Simulation summary

compound	space group	theory	formation energy [eV atom⁻¹]	expt.
orthorhombic K2PdSe10	Pbam	optB88-vdW	-0.40	-
cubic PtCu3	Pm-3m	BEEF-vdW, with its ensemble's spread	-0.14	formation enthalpy -43.2 kJ/mol
LuCoC2	Amm2	rev-vdW-DF2	-0.40	-
L21 Cu2MnAl	-	LDA	-0.02	-
double perovskite Ba2YbTaO6	-	LDA	-3.39	-
NiAs-type PtSn	-	vdW-DF2	-0.47	formation enthalpy -117 kJ/mol (give or take 0.022, at 298 K, by direct calorimetry)
δ-Er2S3	P2_1/m	GGA-PBE	-2.08	-
zircon-type ScPO4	-	vdW-DF2	-3.04	-
C14 GdRu2	-	r²SCAN	-0.26	formation enthalpy -65.1 kJ/mol, or -0.2249 eV/atom (powder, direct synthesis calorimetry)
monoclinic GaCl3	C2/m	r2SCAN+D4	-1.35	formation enthalpy -525 kJ/mol (298 K, thermochemical tables)
tetragonal LaCoGe3	I4mm	B3LYP	-0.40	-
orthorhombic CaCl2	Pnnm	rVV10	-2.64	formation enthalpy -795.4 kJ/mol, or -2.748 eV/atom (298 K)
orthorhombic KV2O4(IO3)3	Ima2	HSE06, corrected for spin-orbit coupling	-1.11	-
K4Si23 clathrate	-	r2SCANh	-0.01	-
spinel FeCr2S4	-	BLYP	-0.69	formation enthalpy -488 kJ/mol (at 298 K, by galvanic cell measurements)
orthorhombic LuNi	Pnma	r²SCAN	-0.45	formation enthalpy -95 kJ/mol (give or take 0.023, by high-temperature direct synthesis calorimetry)
MnP-type PdGe	Pnma	r²SCAN	-0.40	-
delta-AuSn	P6_3/mmc	HSEsol	-0.15	formation enthalpy -30.5 kJ/mol (at 273 K, by metal solution calorimetry)
orthorhombic CrB	Cmcm	GGA-PBE	-0.52	formation enthalpy -75.4 kJ/mol (orthorhombic)
rutile MnF2	P42/mnm	B3LYP	-3.05	formation enthalpy -190 kcal/mol (298 K)
AlN	F-43m	HSEsol	-1.57	AlN (hexagonal, P63mc): formation enthalpy -318.2 kJ/mol
chalcopyrite AgAlS2	I-42d	optB86b-vdW	-0.80	-
CaCu5-type LaNi5	-	HSEsol	-0.29	formation enthalpy -159 kJ/mol (298 K, aluminium solution calorimetry)
ErPt2	Fd-3m	rev-vdW-DF2	-1.12	formation enthalpy -323.3 kJ/mol (powder, direct synthesis calorimetry)
orthorhombic CsCdAuS2	Cmme	GGA-PBEsol	-0.73	-
C15 Laves phase TaV2	-	vdW-DF2	-0.10	-
orthorhombic RbCuZrSe3	Cmcm	PBE0	-1.32	-
trigonal Mn4Nb2O9	P-3c1	PBE+U	-2.55	-
half-Heusler HfCoSb	-	HSE	-0.60	-
hexagonal SrIn2As2	P6_3/mmc	rev-vdW-DF2	-0.64	-
orthorhombic Ba2BiFeS5	Pnma	PBE+D3	-1.26	-
magnetite (Fe3O4)	Fd-3m	revPBE	-1.15	formation enthalpy -1118.4 kJ/mol